r2SCAN+SOC predicts that MnSe2 (P63/mmc) (remark: not the ground state) has a largest on-site spin moment of 3.531 Bohr magnetons and a magnitude of the largest atomic orbital magnetic moment of 0.025 Bohr magnetons. Experiment gives MnSe2 (cubic, Pa-3) an ordered moment of 5 μB (for Mn, 4.2 K).
r2SCAN gives Zr3AuZn2 (P4mm) a V/N of 19 Å³/atom.
PBEsol predicts that Cd2Zn2Se3Te (Pm) (remark: doubtful: the gap is so narrow that the bands may be crossed or inverted) has a calculated bandgap energy of 0.1 eV.
r2SCAN gives SnTiSc2N (P4/mmm) (remark: doubtful: a missing or small moment may come from starting with too little spin, or none) a heat of formation of -1.2 eV/atom.
LDA predicts that TeSe2 (P41212) has a calculated minimum direct energy gap of 0.859 eV.
TPSS predicts that Al3LiTi2 (Cmmm) has a mean density of states in a window of roughly ±0.2 eV centred on EF of 0.502 states/eV per atom.
rVV10 predicts that GeSc2Te4 (R-3m) ((0001) in-plane biaxial strain of +1%) (remark: without LO-TO splitting) has a maximum zone-center phonon frequency (no LO-TO splitting) of 226 1/cm.
r2SCAN+D3(BJ)-ATM gives NaO (P-6m2) a V/N of 12 Å³/atom. In the lab, NaO (P-62m) shows a volume of 12.40 Å³/atom (diffraction).
LDA gives ZrNaRbF6 (P312) a heat of formation of -3.8 eV/atom.
PBEsol predicts that NbZrHf2N4 (Pmmm) has an incompressibility of 290 GPa.
HSEsol predicts that BiNaSeTe (R3m) has a calculated bandgap energy of 1.7 eV.
PBEsol gives RbCdPO4 (I-4) a calculated minimum direct energy gap of 3.485 eV.
r2SCAN gives SrPbFeTaO6 (F-43m) (remark: not the ground state) a lowest zone-center optical phonon frequency (negative if imaginary) of -120.8 1/cm.
HSE06 predicts that ZnHg4S3Se2 (R3m) (in the unit cell of Cd4ZnS3Se2) has a calculated minimum direct energy gap of 0.336 eV.
r2SCAN predicts that Pb2GeSiO8 (C2/m) has a heat of formation of -1.5 eV/atom.
r2SCAN predicts that chalcopyrite BeSiN2 (I-42d) ((110) in-plane biaxial strain of +2%) has a strain energy of 11.45 meV per atom and a mean biaxial stress (tension positive) of 11.00 GPa.
WC gives Hg4MgSTe4 (Imm2) (-2% uniaxial strain parallel to [001]) a calculated bandgap energy of 0.0 eV.
PET-OMat-S (machine-learned potential) gives Ba4N2HBr (R-3m) a G_Hill of 17.05 GPa, a Young's modulus (Voigt–Reuss–Hill average) of 43.62 GPa, an elastic stiffness c11 of 61.79 GPa, an elastic stiffness c12 of 22.77 GPa, an elastic stiffness c13 of 19.20 GPa and an elastic stiffness c33 of 51.81 GPa.
r2SCAN+SOC predicts that Al2In2P3As (Cmm2) has a V/N of 24 Å³/atom.
r2SCAN gives Lu4S4TeSe (C2/m) a lowest zone-center optical phonon frequency (negative if imaginary) of 22.85 1/cm.
r2SCAN predicts that Bi2O2Se (I4/mmm) (at 5 gigapascals) (remark: without LO-TO splitting) has a maximum zone-center phonon frequency (no LO-TO splitting) of 461 1/cm.
r2SCAN+rVV10 predicts that Zr3GeO8 (I-42m) has a calculated bandgap energy of 4.6 eV.
HSE06 gives Ca2MgAsSb (Cmc21) (at 6 GPa) a calculated bandgap energy of 1.3 eV.
LDA+U predicts that CoPd2Cs2S4 (Fmmm) has a total magnetic moment per atom of 0.3 μ_B/atom.
PET-OMat-S (machine-learned potential) gives NiCrBaAs2 (I-4m2) (+3.6% biaxial strain in (100), no Poisson relaxation) (remark: without LO-TO splitting) a maximum zone-center phonon frequency (no LO-TO splitting) of 257 1/cm.
BLYP predicts that WTa3 (P4/mmm) has a V/N of 18 Å³/atom.
r2SCAN gives Ga3Ca (Pm-3m) a heat of formation of -0.3 eV/atom.
LDA gives hexagonal CrSi2 a V/N of 11 Å³/atom. When it is measured, the volume is 12.02 Å³/atom (diffraction).
r2SCAN gives AlIn2Sc (P4/mmm) a heat of formation of -0.4 eV/atom.
PBEsol gives AlScTe3 (P21/m) a heat of formation of -0.7 eV/atom.
r2SCAN gives Zr2VB4 (Immm) (-1.2% biaxial strain in the (001) plane) a distance from boron to the furthest atom in its first coordination sphere of 1.752 Å and an out-of-plane strain normal to (001) of 1.104 %.
PBEsol predicts that HgCd3MgS5 (R3m) has a θD from elastic constants of 216.9 K.